Simulation summary

crystal, symmetry, case, theory, remark, result, experimental value
tetragonal Zr2GeSiO8, No. 82, -, DFT (PBEsol), doubtful: it includes the strain energy of another functional's geometry, formation energy from the elements -2.94 eV/atom, -
rhombohedral PbHgSSe, No. 160, -, PW91, doubtful, electron effective mass 0.29 m_0, -
monoclinic ordered AlAs0.5Sb0.5, No. 8, under biaxial strain of +0.8% in the (100) plane, PET-OMat-S (machine-learned potential), -, energy relative to the unstrained structure 1.199 meV/atom; average in-plane stress (σxx + σyy)/2 (tensile > 0) 0.927 GPa, -
cubic lead metasilicate (PbSiO3), No. 221, "(111) plane strained biaxially by +1.6%, remaining dimensions unchanged", DFT (PBE), -, average high-frequency dielectric constant 6.014; n∞ (orientational average) 2.452; refractive index difference ne − no 0.001, "unstrained PbSiO3 (alamosite, P2/c): size of the birefringence = 0.021 (single crystal, at 589 nm); unstrained PbSiO3 (monoclinic): refractive index = 1.961 (at 589 nm, single value)"
PbMoO2S, P4/mmm, -, r2SCAN meta-GGA, -, D(E) averaged from about 0.2 eV below to about 0.2 eV above EF 0.490 states/eV per atom, -
trigonal Cd2HgZnS4, No. 156, -, DFT (PBEsol), -, a-axis length 4.040 Å; lattice parameter c 13.32 Å; density 5.458 g cm⁻³; average nearest-neighbor distance ⟨dNN⟩ 2.451 Å; shortest Cd nearest-neighbour distance 2.504 Å; distance from Cd to its farthest first-shell neighbor 2.524 Å, -
trigonal Cs3SbAsCl9, No. 156, -, PET-OMat-S (machine-learned potential), -, volume per atom 34.5 Å3/atom, -
Ti3Ta2NbC6, P3m1, +2.4% biaxial strain in the (0001) plane, SCAN, -, D(E) averaged from about 0.4 eV below to about 0.4 eV above EF 0.279 states/eV per atom, -
hexagonal ZrNi, No. 187, pressure: 7.5 GPa, PET-MAD-S 1.6 (machine-learned potential), -, volume per atom 17.0 Å3/atom, ZrNi (Cmcm) at ambient pressure: volume = 16.65 Å³/atom (diffraction)
monoclinic ordered WSe1.75S0.25, No. 8, -, PBE+D3(BJ), -, "calculated direct gap Eg,dir 1.197 eV", -
monoclinic Be3Zn3S4Se2, No. 8, "ε = +1% along [001], all other strain components zero", GLLB-SC, -, electron effective mass 0.24 m_0, -
NiAs-type CoS, P63/mmc, -, DFT (PBEsol), -, D(E) averaged from about 0.2 eV below to about 0.2 eV above EF 0.801 states/eV per atom; ⟨vF⟩ 2.976 10⁵ m/s, -
rhombohedral MnFe2CoNi12, No. 166, -, r2SCAN meta-GGA, -, D(E) averaged from about 0.4 eV below to about 0.4 eV above EF 0.680 states/eV per atom; spin polarization near the Fermi level -55.72 %; max. atomic spin moment ms 3.546 μ_B, -
monoclinic TiTaCr2N4, No. 10, pressure: 2.5 GPa, DFT (PBE), -, D(E) averaged from about 0.2 eV below to about 0.2 eV above EF 0.391 states/eV per atom; spin polarization near the Fermi level -24.94 %; max. atomic spin moment ms 2.149 μ_B, -
cubic germanium difluoride (GeF2), No. 225, -, DFT (PBEsol), -, "calculated direct gap Eg,dir 4.034 eV", -
wurtzite cadmium sulfide, No. 186, uniaxial strain ∥ [0001]: -2.4%, DFT (PBEsol), -, a-axis length 4.158 Å; lattice parameter c 6.550 Å; density 4.893 g cm⁻³; average nearest-neighbor distance ⟨dNN⟩ 2.517 Å; shortest S nearest-neighbour distance 2.517 Å; distance from S to its farthest first-shell neighbor 2.517 Å, "unstrained CdS (P63mc): a = 5.83 Å, density = 4.82 g/cm³ (300 K)"
Co5PdNi4, P3m1, "-2.25% biaxial strain in the (0001) plane, other dimensions held", DFT (PBEsol), -, D(E) averaged from about 0.2 eV below to about 0.2 eV above EF 0.991 states/eV per atom; spin polarization near the Fermi level -67.37 %; max. atomic spin moment ms 1.700 μ_B; energy relative to the unstrained structure 20.44 meV/atom; average in-plane stress (σxx + σyy)/2 (tensile > 0) -13.94 GPa, -
orthorhombic TiVW, No. 74, -, DFT (PBE), -, D(E) averaged from about 0.2 eV below to about 0.2 eV above EF 1.367 states/eV per atom, -
NbWO4, Cmmm, -, TPSS, -, D(E) averaged from about 0.2 eV below to about 0.2 eV above EF 0.458 states/eV per atom, -
CdSn2ZnO4, Imm2, at 3 GPa, r²SCAN+rVV10, -, "calculated direct gap Eg,dir 1.086 eV", -
rhombohedral PrTiO3, No. 167, under biaxial strain of +1% in the (0001) plane, PET-OMat-S (machine-learned potential), -, volume per atom 12.5 Å3/atom, -
rhombohedral Co2OS, No. 166, ferromagnetic, DFT-LDA, doubtful: it includes the strain energy of another functional's geometry, formation energy from the elements -0.46 eV/atom, -
2H-tungsten diselenide, No. 194, "(0001) plane strained biaxially by -3%, remaining dimensions unchanged", DFT (PBEsol), doubtful, hole effective mass (harmonic mean over directions) 0.531 m_0, "WSe2 (monolayer, P63/mmc): hole mass = 0.45 m_e (monolayer, temperature dependence of Shubnikov-de Haas oscillation amplitude)"
antifluorite magnesium germanide, -, -, DFT (PBEsol), -, polycrystalline longitudinal sound velocity 5.965 km s⁻¹; vt (polycrystal) 3.748 km s⁻¹; Debye temperature from elastic constants 442.1 K, "Debye temperature = 492 K (single crystal, from elastic constants)"
rhombohedral SrSnPCl, No. 160, -, PET-OMat-S (machine-learned potential), doubtful: it relaxed to a cell whose proportions differ from the given one's by over 8%, single-crystal elastic constant C44 15.54 GPa, -
TaTi2Si6, C222, -, MACE-MPA-0 (machine-learned potential), -, compression modulus 195 GPa, -
tetragonal NiFe2Co, No. 139, -, MEAM (force field), doubtful: it relaxed to a cell whose proportions differ from the given one's by over 8%, polycrystalline shear modulus in the Voigt-Reuss-Hill approximation 53.93 GPa; isotropic Young's modulus in the Voigt–Reuss–Hill (VRH) scheme 148.4 GPa; ν_VRH 0.376; polycrystalline longitudinal sound velocity 5.726 km s⁻¹; vt (polycrystal) 2.556 km s⁻¹; Debye temperature from elastic constants 380.0 K, -
fluoroperovskite TlCaF3, -, with the lattice vectors of CsCaF3, DFT (PBEsol), -, "calculated direct gap Eg,dir 4.351 eV", -
trigonal YScGa2O6, No. 164, under biaxial strain of +1.5% in the (10-10) plane, r2SCAN meta-GGA, -, volume per atom 11.9 Å3/atom, -
Zn3Pb2SiCl18, -, sheet, PBEsol+D3(BJ), -, electron affinity 6.19 eV, -
SnSSe, -, "2D slab, biaxial strain ε∥ = +3%", r²SCAN+D3(BJ), -, electron effective mass 0.36 m_0, -
orthorhombic MgAu2P, No. 63, -, revPBE, -, calculated electronic band gap 0.00 eV, -